First-principles data

Q: What does r2SCAN give for NaY2Hf4C2N5 (space group R-3m, no. 166)?
A: The atomic volume is 13.2 Å³ per atom.

Q: What does r2SCAN give for Re3H (space group R-3c)?
A: The atomic volume is 11.4 Å³ per atom.

Task: estimate the r2SCAN+rVV10 result for Be2GeTe3 (space group R3m, no. 160).
Answer: atomic volume 24.1 Å³ per atom

Task: estimate the r2SCAN result for Ta2VWRe4 (space group R-3m, no. 166).
Answer: atomic volume 15.4 Å³ per atom

Task: estimate the r2SCAN result for Na2CrO2 (space group P-3m1, no. 164).
Answer: atomic volume 13.4 Å³ per atom

Task: estimate the r2SCAN result for Ca3N (space group R-3c, no. 167).
Answer: atomic volume 26.3 Å³ per atom

Task: estimate the r2SCAN result for LiCaCuSiS4 (space group P21/c, no. 14).
Answer: atomic volume 19.8 Å³ per atom

Task: estimate the r2SCAN result for Ca7Si16O39 (space group P-3, no. 147).
Answer: atomic volume 15.3 Å³ per atom

Q: What does HSE06 give for SrCaB12O8N8 (space group Pc, no. 7)?
A: The atomic volume is 10.4 Å³ per atom.

Task: estimate the r2SCAN result for ScTeS (space group Immm, no. 71).
Answer: atomic volume 23.6 Å³ per atom

Task: estimate the optB86b-vdW result for 2H-WS2.
Answer: atomic volume 18.1 Å³ per atom
In experiments on it, the volume is 17.68 Å³/atom (diffraction).

Q: What does r2SCAN+D4 give for CdSe2O5 (space group C2/c, no. 15)?
A: The atomic volume is 14.8 Å³ per atom.
In experiments on it, the volume is 14.89 Å³/atom (298 K, diffraction).